HSE06@PBE run on Ca2AsH (space group P-6m2), at 6 GPa finished: calculated band gap = 2.2 eV
LDA run on ZnSiN2 (space group R3m), on the lattice of ZnGeN2 finished: calculated band gap = 0.4 eV
GW (G0W0 from PBE) run on cubic BAs (space group F-43m), +1.12% shear strain between [001] and [110] finished: calculated band gap = 1.7 eV; vs lab value: unstrained BAs (zincblende, F-43m): band gap = 1.82 eV
WC run on BiSbGa2Te6, free-standing 2D crystal finished: calculated band gap = 0.4 eV
HSE06 run on MoSeTe (space group P-6m2), +2.25% biaxial strain in the (0001) plane, other dimensions held finished: calculated band gap = 0.7 eV
PBEsol run on GeSi5N8 (space group I-4), +2.25% biaxial strain in the (100) plane, other dimensions held (remark: doubtful: the k-points may have missed a band edge, or a crossing of bands) finished: calculated band gap = 3.1 eV
HSE06@PBE run on InGaAl2Se6 (space group Cm) finished: calculated band gap = 1.4 eV
HSE06@PBE run on SrPbZr2O6 (space group Pmm2), at 2.5 GPa finished: calculated band gap = 4.8 eV
PBEsol run on Zn3WN4 (space group Pmn21), -3.6% biaxial strain in the (100) plane, other dimensions held finished: calculated band gap = 2.7 eV; vs lab value: unstrained Zn3WN4 (Pmn21): band gap = 4.0 eV (powder, diffuse reflectance)
LDA run on tetragonal NaNbO3 (space group P4/mbm) finished: calculated band gap = 1.6 eV; vs lab value: NaNbO3 (perovskite, Pbcm): band gap = 3.3 eV
HSE06@PBE run on Na4SrSe2F2 (space group P4/mmm) finished: calculated band gap = 2.3 eV
LDA (VWN) run on trigonal Te (space group P3121), -1.5% biaxial strain in the (10-10) plane, other dimensions held finished: calculated band gap = 0.0 eV; vs lab value: unstrained Te (P3121): band gap = 0.34 eV (crystalline Te)
LDA (VWN) run on HfSe2 (space group P-3m1), at 2 GPa finished: calculated band gap = 0.0 eV; vs lab value: HfSe2 (P-3m1) at ambient pressure: band gap = 1.13 eV
PBE+D3(BJ) run on VPt2Se4Te2 (space group C2/m), +0.8% uniaxial strain along [010] finished: calculated band gap = 0.0 eV
GW (G0W0 from PBE) run on SnSiO4 (space group Cmmm) finished: calculated band gap = 4.2 eV
HSE06@PBE run on Sn2SSe3 (space group P-3m1), P-3m1 order with 12% unlike pairs finished: calculated band gap = 1.0 eV
revTPSS run on α-cristobalite SiO2 finished: calculated band gap = 5.9 eV; vs lab value: SiO2 (α-quartz, P3121): band gap = 8.9 eV
HSE06 run on LiH2OCl (space group Cmcm), +1.5% biaxial strain in the (100) plane finished: calculated band gap = 6.7 eV
LDA run on NaBr2F (space group P4/mmm) (remark: doubtful: the gap is so narrow that the bands may be crossed or inverted) finished: calculated band gap = 0.1 eV
GW (G0W0 from PBE) run on R-Nb2O5 (space group C2/m) finished: calculated band gap = 3.6 eV; vs lab value: Nb2O5 (phase not stated): band gap = 3.49 eV (approximate)
GLLB-SC run on GeF2 (space group P212121) finished: calculated band gap = 6.3 eV
HSE06 run on AuAlTe2 (space group P-3m1) finished: calculated band gap = 0.0 eV
PBEsol+D3(BJ) run on Al3PSb2 (space group P3m1) finished: calculated band gap = 0.3 eV
r²SCAN+D3(BJ) run on 2H-SnS2 (space group P-3m1) finished: calculated band gap = 1.8 eV; vs lab value: band gap = 2.2 eV (n-type)